DFT results

Within r2SCAN, the zirconium iron phosphide ZrFe$_{15}$P$_{64}$ (C2) is found to have a maximum local moment m$_{max}$ of 0.39 μB, a magnetization of 0.00 T and a FM stabilisation energy against the most favourable competing order of -3.1 meV per magnetic atom.

Within r2SCAN, Sc$_{16}$AlGe$_{15}$O$_{56}$ (R-3m) (remark: the magnetic order is undecided) is found to have a maximum local moment m$_{max}$ of 0.02 μB, a magnetization of 0.01 T and a magnitude of the spin polarisation P at the Fermi energy of 38 %.

Within r2SCAN, MnGe$_{2}$Se$_{4}$ (Pnma) is found to have a maximum local moment m$_{max}$ of 4.41 μB, a magnetization of 0.00 T and a FM stabilisation energy against the most favourable competing order of -22 meV per magnetic atom.

Within r2SCAN+rVV10, the strontium magnesium manganese antimonide Sr$_{8}$MgMn$_{15}$Sb$_{16}$ (Cm) is found to have a maximum local moment m$_{max}$ of 4.30 μB, a magnetization of 0.05 T and a FM stabilisation energy against the most favourable competing order of -215 meV per magnetic atom.

Within r2SCAN, the nickel iridium silicide NiIrSi (Pnma) (remark: the magnetic order is undecided) is found to have a maximum local moment m$_{max}$ of 0.07 μB, a magnetization of 0.03 T, a magnitude of the spin polarisation P at the Fermi energy of 9 % and a FM stabilisation energy against the most favourable competing order of 0.0 meV per magnetic atom.

the barium molybdenum oxide Ba$_{2}$MoO$_{4}$ (I4/mmm) was studied in r2SCAN+rVV10, where its maximum local moment m$_{max}$ equals 0.89 μB, its magnetization equals 0.00 T, its magnitude of the spin polarisation P at the Fermi energy equals 0.00 % and its FM stabilisation energy against the most favourable competing order equals -61 meV per magnetic atom.

Mg2MoO4 (Pbca) was studied in r2SCAN+U (remark: the magnetic order is undecided), where its maximum local moment m$_{max}$ equals 1.13 μB, its magnetization equals 0.30 T and its FM stabilisation energy against the most favourable competing order equals 1 meV per magnetic atom.

Within r2SCAN0, the barium holmium aluminum oxide Ba$_{7}$HoAl$_{16}$O$_{32}$ (P1) (remark: 4f moments left out; the magnetic order is undecided) is found to have a maximum local moment m$_{max}$ of 0.13 μB and a magnetization of 0.01 T.

Within r2SCAN+U, FeO (I-4m2) is found to have a maximum local moment m$_{max}$ of 3.30 μB, a magnetization of 0.00 T and a FM stabilisation energy against the most favourable competing order of -127 meV per magnetic atom. When FeO (Fm-3m) is measured, the ordered moment is 4.03 μB (for Fe, for the composition Fe₀.₉₉O, at 8 K, by neutron diffraction, on a powder).

Within r2SCAN+rVV10, Dy2AgO4 (Cmce) (remark: 4f moments left out) is found to have a maximum local moment m$_{max}$ of 0.20 μB, a magnetization of 0.00 T and a FM stabilisation energy against the most favourable competing order of -10 meV per magnetic atom.

Within r2SCAN, La2Co2Te (P63/mmc) (remark: the magnetic order is undecided) is found to have a maximum local moment m$_{max}$ of 1.75 μB, a magnetization of 0.21 T, a magnitude of the spin polarisation P at the Fermi energy of 26 % and a FM stabilisation energy against the most favourable competing order of 1 meV per magnetic atom.

Within r2SCAN, Y15CoO16(O2)8 (Cm) (remark: the magnetic order is undecided) is found to have a maximum local moment m$_{max}$ of 2.85 μB, a magnetization of 0.08 T and a FM stabilisation energy against the most favourable competing order of 0.0 meV per magnetic atom.

Within r2SCAN, spinel Co$_{2}$TiO$_{4}$ (Fd-3m) is found to have a maximum local moment m$_{max}$ of 2.56 μB, a magnetization of 0.94 T and a FM stabilisation energy against the most favourable competing order of 6 meV per magnetic atom. Experiment gives Co2TiO4 (alloy, Fd-3m) an ordered moment of 2.11 μB (for Co, 1.6 K, neutron powder diffraction).

Within r2SCAN, the cobalt rhodium selenide CoRh$_{2}$Se$_{4}$ (C2/m) is found to have a maximum local moment m$_{max}$ of 2.19 μB, a magnetization of 0.00 T, a magnitude of the spin polarisation P at the Fermi energy of 0.00 % and a FM stabilisation energy against the most favourable competing order of -84 meV per magnetic atom.

intermetallic Tc$_{2}$FeCo (F-43m) was studied in r2SCAN, where its maximum local moment m$_{max}$ equals 3.25 μB, its magnetization equals 1.40 T, its magnitude of the spin polarisation P at the Fermi energy equals 22 % and its FM stabilisation energy against the most favourable competing order equals 19 meV per magnetic atom.

Within r2SCAN+rVV10, the niobium molybdenum selenide NbMoSe$_{4}$ (Pmmn) is found to have a maximum local moment m$_{max}$ of 0.33 μB, a magnetization of 0.00 T and a FM stabilisation energy against the most favourable competing order of -21 meV per magnetic atom.

the lanthanum copper cobalt oxide La$_{7}$Cu$_{16}$CoO$_{32}$ (P1) was studied in HSE06, where its maximum local moment m$_{max}$ equals 3.09 μB and its magnetization equals 0.21 T.

intermetallic CoPtBe$_{2}$ (Fm-3m) was studied in r2SCAN, where its maximum local moment m$_{max}$ equals 1.00 μB, its magnetization equals 0.00 T, its magnitude of the spin polarisation P at the Fermi energy equals 0.00 % and its FM stabilisation energy against the most favourable competing order equals -45 meV per magnetic atom.

Sr2MnCl6 (P21/c) was studied in r2SCAN+U (remark: the magnetic order is undecided), where its maximum local moment m$_{max}$ equals 4.46 μB, its magnetization equals 0.00 T and its FM stabilisation energy against the most favourable competing order equals 0.0 meV per magnetic atom.

Within r2SCAN, CeMn2Si2 (No. 139) (remark: the magnetic order is undecided) is found to have a maximum local moment m$_{max}$ of 3.44 μB, a magnetization of 0.14 T, a magnitude of the spin polarisation P at the Fermi energy of 21 % and a FM stabilisation energy against the most favourable competing order of -98 meV per magnetic atom.

Within r2SCAN+rVV10, intermetallic ZrVZn (I4/mmm) is found to have a maximum local moment m$_{max}$ of 1.59 μB, a magnetization of 0.00 T, a magnitude of the spin polarisation P at the Fermi energy of 0.00 % and a FM stabilisation energy against the most favourable competing order of -66 meV per magnetic atom.

FeIr3O8 (Immm) was studied in r2SCAN, where its maximum local moment m$_{max}$ equals 3.75 μB, its magnetization equals 0.32 T, its magnitude of the spin polarisation P at the Fermi energy equals 15 % and its FM stabilisation energy against the most favourable competing order equals 9 meV per magnetic atom.

Within r2SCAN, Ti3P-type La3Ge (P42/n) is found to have a maximum local moment m$_{max}$ of 0.23 μB and a magnitude of the spin polarisation P at the Fermi energy of 8 %.

intermetallic PdPt$_{3}$ (I4/mmm) was studied in r2SCAN, where its maximum local moment m$_{max}$ equals 0.47 μB, its magnetization equals 0.28 T, its magnitude of the spin polarisation P at the Fermi energy equals 26 % and its FM stabilisation energy against the most favourable competing order equals 5 meV per magnetic atom.